Crystal  Space group  Case  Functional  Remark  Result  measured
PbBr2  Pnma  -  rev-vdW-DF2  -  cell length a 7.541 Å; cell parameter along the b axis 4.464 Å; lattice parameter c 12.97 Å; density 5.583 g/cm^3; average nearest-neighbor distance 3.050 Å; shortest bond length from Pb to its first coordination sphere 3.050 Å  PbBr2 (orthorhombic, Pnma): density = 6.69 g/cm³ (298 K)
AuCuSn8  C222  uniaxially strained by -1% along [100]  MACE-MPA-0 (machine-learned potential)  -  strain energy Es 0.305 meV atom⁻¹; uniaxial stress (+ tensile, − compressive) -0.384 GPa  -
NaBiS2  Fdd2  -  PBE+D3(BJ)  doubtful  E_form -0.88 eV/atom  -
Cd2SeTe  R-3m  -  GGA-PBEsol  -  volume 24.7 Å3/atom  -
Na6Cr7O14  R-3  -  PBE+U  -  volume 11.1 Å3/atom  -
HfSSe  P3m1  -  rev-vdW-DF2  -  bulk modulus 36 GPa  -
Fe3Co6InAl2  Immm  (001) in-plane biaxial strain of -3.6%, no out-of-plane cell relaxation  GGA-PBEsol  -  magnetic moment 1.23 μB per atom  -
Sb3N5  Cmcm  -  SevenNet-l3i5 (machine-learned potential)  -  Voigt–Reuss–Hill shear modulus 67.96 GPa; Hill-averaged Young's modulus 177.2 GPa; ν_VRH 0.304; polycrystalline longitudinal sound velocity 6.136 km/s; transverse sound velocity vt of the polycrystalline aggregate 3.256 km/s; θD from elastic constants 448.5 K  -
GaAlO3  R-3  -  GW (G0W0@PBEsol)  -  calculated smallest direct gap 6.499 eV  GaAlO3 (alloy, R-3c): band gap = 6.45 eV (film, XPS energy-loss onset)
Cu3CTe  Amm2  -  GGA-PBEsol  -  mean density of states in a window of roughly ±0.2 eV centred on EF 0.523 states/eV per atom  -
Mg2GeSiO6  Cc  uniaxially strained by +3.6% along [010]  r²SCAN  -  CBM effective mass 0.46 m_0  -
HfZrO4  P21/m  +2% biaxial strain in the (001) plane, other dimensions held  GGA-PBEsol  -  CBM effective mass 0.85 m_0  -
AlPS4  I-4  -  optB88-vdW  doubtful  orientationally averaged effective hole mass (harmonic average) 0.925 m_0  -
beta-CuCl  -  ε = +2% along [1-100], all other strain components zero  GGA-PBE  -  strain energy Es 1.111 meV atom⁻¹; uniaxial stress (+ tensile, − compressive) 1.193 GPa  -
SnSiO4  Pmn21  +2.4% biaxial strain in the (001) plane  HSE06@PBE  -  calculated smallest direct gap 3.172 eV  -
SiCO4  C2  2.5 GPa  GGA-PBEsol  doubtful  CBM effective mass 3.71 m_0  -